BiAg₂O₄ in I4₁/a, #88 by GGA-PBEsol (remark: doubtful) => formation energy -0.55 eV per atom
Ni2V2O7 in C2/c by r²SCAN (remark: not the ground state) => formation energy -2.05 eV per atom
AlMn₂ in I4/mmm, #139 by LDA (remark: doubtful: it includes the strain energy of another functional's geometry) => formation energy -0.31 eV per atom
Ba₃Si₂GeO₉ in R3̄m, #166 by HSE => formation energy -2.64 eV per atom
Zn₄Ag₃Rh in P4/mmm, #123 by HSE (remark: doubtful: it includes the strain energy of another functional's geometry) => formation energy -0.21 eV per atom
RhAsTe in P2₁3, #198 by BEEF-vdW => formation energy -0.44 eV per atom
Ga₂InAl₃Te₆ in Cm, #8 by SCAN (remark: doubtful: it includes the strain energy of another functional's geometry) => formation energy -0.24 eV per atom
ordered Cd₀.₆Zn₀.₄Te in Cm, #8 by HSE => formation energy -0.60 eV per atom
SnTi₄C₂Se in P6̄m2, #187 by LDA (remark: doubtful: it includes the strain energy of another functional's geometry) => formation energy -1.00 eV per atom
Ru₃CrTa₂ in R3̄m, #166 by SevenNet-l3i5 (machine-learned potential) => formation energy -0.19 eV per atom
InHfZr4N4 in Cm by PET-MAD-S 1.6 (machine-learned potential) => formation energy -1.06 eV per atom
Sc₂YLaO₆ in Pmn2₁, #31 by HSE => formation energy -3.70 eV per atom
Mg2GeO4 in R-3 by optB88-vdW (remark: doubtful: it includes the strain energy of another functional's geometry) => formation energy -2.59 eV per atom
HfCu₂S₂Se in C2/m, #12 by GGA-PBEsol => formation energy -0.85 eV per atom
Pt₃CuNi₄Co₂ in C2, #5 by PET-OMat-S (machine-learned potential) => formation energy -0.06 eV per atom
ordered Ba₀.₅Sr₀.₅PtIn₂ in P1̄, #2 by GGA-PBEsol => formation energy -0.68 eV per atom
PdPtZrSc in F4̄3m, #216 by r2SCAN+SOC (remark: doubtful: it includes the strain energy of another functional's geometry) => formation energy -0.97 eV per atom
Ni₄SrP₂ in Cmmm, #65 by GGA-PBEsol => formation energy -0.64 eV per atom
ordered Cs₁.₅Na₀.₅AuAs in Pm, #6 by r²SCAN => formation energy -0.57 eV per atom
AuPtNb in Cmcm, #63 by optB88-vdW (remark: doubtful: it includes the strain energy of another functional's geometry) => formation energy -0.42 eV per atom
SnPt2S2Se4 in C2/m by PET-MAD-S 1.6 (machine-learned potential) (remark: doubtful: it includes the strain energy of another functional's geometry) => formation energy -0.48 eV per atom
Ti₂NbTe₆ in C2/m, #12 by r2SCAN+rVV10 => formation energy -0.71 eV per atom
Pt₂Co₅ in C2/m, #12 by GGA-PBEsol => formation energy -0.04 eV per atom
Ti5Si4 in P41212 by BEEF-vdW (remark: doubtful: it includes the strain energy of another functional's geometry) => formation energy -0.77 eV per atom [expt.: formation enthalpy = -683 kJ/mol (mass spectrometry)]
W4B3 in C2/m by GGA-PBEsol => formation energy -0.27 eV per atom
In₃NiPd in P3̄m1, #164 by r2SCAN+rVV10 => formation energy -0.38 eV per atom
RbCs₂AsF₆ in Fm3̄m, #225 by PET-MAD-S 1.6+D3(BJ) (machine-learned potential) => formation energy -2.73 eV per atom
CaMgS2 in Cmcm by r²SCAN => formation energy -1.99 eV per atom
RhMn3Te8 in R-3m, sheet, 1 layer by GGA-PBEsol (remark: doubtful: it includes the strain energy of another functional's geometry) => formation energy -0.13 eV per atom
Ti₆O₂N in P4₂/mnm, #136 by MACE-MPA-0 (machine-learned potential) => formation energy -1.71 eV per atom
In₃B₂PAs₄ in Imm2, #44 by r²SCAN => formation energy 0.04 eV per atom
ZnRu₂Y₃ in P4/mmm, #123 by WC (remark: doubtful: it includes the strain energy of another functional's geometry) => formation energy -0.35 eV per atom